intermetallic BaSc₂Sn₃ (space group P6/mmm, hexagonal) by r²SCAN -> formation energy -0.67 eV/atom
GeSb4Se4 (space group P-3m1), start: HSE06 by G₀W₀@HSE06 with spin-orbit coupling -> margin of the class by G0W0 0.66 eV, inversion energy by G0W0 (negative if inverted) -0.68 eV
vanadia (V₂O₅) (space group I4̄2d, tetragonal) by r2SCAN+rVV10 -> volume 13.2 Å³/atom; vs experimental value: V2O5 (Pmmn): volume = 12.91 Å³/atom (diffraction)
Mn(O2)(OH)2·2H2O (space group P21/c) by r2SCAN+U+rVV10 -> volume 7.8 Å³/atom
La₄Mn₃AlSi₄B₁₂ (space group C222, orthorhombic) by r²SCAN -> volume 13.6 Å³/atom
Ti₄Co₆Rh₂In₃Ge (space group R3̄m, rhombohedral) by r²SCAN (remark: the magnetic order is undecided) -> net magnetic moment 0.00 μB/atom
BaMn2As2 (space group I4/mmm) by r²SCAN -> shear modulus 30 GPa, Young's modulus 74 GPa
rhenium technetium osmium germanide Re₂Tc₅Os₂Ge (space group Amm2, orthorhombic) by r²SCAN (remark: with spin-orbit coupling) -> energy above competing phases 32 meV/atom
lithium bismuth sulfide LiBiS₂ (space group P3̄m1, trigonal) by HSE -> theoretical least direct gap 1.59 eV
calcium magnesium zirconium nitride CaMgZr₂N₄ (space group R3̄m, rhombohedral) by r²SCAN -> density 5.09 g/cm³, energy above competing phases 13 meV/atom, cohesive energy 5.97 eV/atom
BaCdInBi2 (space group R-3m), start: HSE06 by G₀W₀@HSE06 with spin-orbit coupling -> margin of the class by G0W0 0.41 eV, inversion energy by G0W0 (negative if inverted) -0.61 eV, lasting inversion energy by G0W0 -0.41 eV
K3V2O6 (space group I4/mmm) by r2SCAN+U -> volume 14.1 Å³/atom